{"compound": "Sn", "space_group": "R-3m", "method": "SOGGA", "volume per atom [Å^3/atom]": 25.8, "observed": "Sn (I41/amd): volume = 27.06 Å³/atom (298 K, diffraction)"}
{"compound": "Cl2 H1 K1", "space_group": "P2_1/m", "method": "BEEF-vdW", "hole effective mass m_h* harmonically averaged over directions [mₑ]": 2.528}
{"compound": "Ag4Zn2TiGeS8", "space_group": "C2", "method": "r²SCAN", "remark": "doubtful", "electron band mass [mₑ]": 2.72}
{"compound": "As2 Ce1 K3 S8", "space_group": "P2_1/c", "system": "at the lattice parameters of K3CeP2S8", "method": "MVS", "magnetization M [μ_B/atom]": 0.07}
{"compound": "C4Si", "space_group": "R3m", "system": "+1.2% uniaxial strain along [0001]", "method": "GGA-PBEsol", "hole effective mass m_h* harmonically averaged over directions [mₑ]": 0.555, "total energy per atom referenced to zero strain [meV per atom]": 2.699, "σ (uniaxial, tension positive) [GPa]": 9.635}
{"compound": "AgHg2LaBi2", "space_group": "P-3m1", "method": "GGA-PBEsol", "volume per atom [Å^3/atom]": 25.9}
{"compound": "Al6 Co5 Cu1", "space_group": "Cmmm", "method": "GGA-PBEsol", "magnetization M [μ_B/atom]": 0.05}
{"compound": "Al2 As1 Ga2 N2 P1", "space_group": "Amm2", "system": "Amm2 atomic arrangement with 50% mixed pairs", "method": "r²SCAN", "ρ_calc [g/cc]": 4.357, "mean nearest-neighbour distance [Å]": 2.078, "a [Å]": 7.048, "length of lattice vector b [Å]": 7.098, "cell length c [Å]": 9.973}